Volume, by material and method

C8H8BrNO2 (P21)
- lab: 10.97 Å³/atom (296 K, diffraction)
- calculated, PET-OMat-S+D3(BJ) (machine-learned potential): 10.37 Å³/atom
- calculated, r2SCAN+D3(BJ): 10.27 Å³/atom
- calculated, rVV10: 10.24 Å³/atom
- calculated, r2SCAN+D3(BJ)-ATM: 10.39 Å³/atom
- calculated, r2SCAN+rVV10: 10.11 Å³/atom

C4H8Cl4N3O2P3 (Cc)
- lab: 13.67 Å³/atom (120 K, diffraction)
- calculated, r2SCAN+rVV10: 13.22 Å³/atom

InTe2O5F (C2221)
- lab: 14.30 Å³/atom (293 K, diffraction)
- calculated, r²SCAN: 14.77 Å³/atom

C9H3BCl4F2N2 (P-1)
- lab: 13.74 Å³/atom (90 K, diffraction)
- calculated, r2SCAN+D4: 13.69 Å³/atom
- calculated, r2SCAN+D3(BJ): 13.62 Å³/atom
- calculated, r2SCAN+rVV10: 13.33 Å³/atom
- calculated, rVV10: 13.43 Å³/atom
- calculated, PET-OMAD-S+D3(BJ) (machine-learned potential): 13.29 Å³/atom

AgHg2O2(NO3) (Pnma)
- lab: 14.63 Å³/atom (diffraction)
- calculated, r2SCAN+D4: 14.28 Å³/atom
- calculated, r2SCAN+rVV10: 14.01 Å³/atom

Gd2MgGe2 (P4/mbm)
- lab: 22.77 Å³/atom (diffraction)
- calculated, MACE-MPA-0 (machine-learned potential): 23.24 Å³/atom
- calculated, PBEsol: 22.22 Å³/atom
- calculated, PBE+U: 23.26 Å³/atom
- calculated, r²SCAN: 22.95 Å³/atom
- calculated, PBE: 23.15 Å³/atom

C20H17NO8S2 (P1)
- lab: 11.26 Å³/atom (294 K, diffraction)
- calculated, r2SCAN+rVV10: 10.34 Å³/atom

Ba3Ti3O6(BO3)2 (P-62m)
- lab: 13.03 Å³/atom (diffraction)
- calculated, r2SCAN+rVV10: 12.68 Å³/atom
- calculated, r²SCAN: 12.79 Å³/atom
- calculated, PBEsol: 12.6 Å³/atom
- calculated, HSE06: 12.69 Å³/atom
- calculated, PBE: 13.07 Å³/atom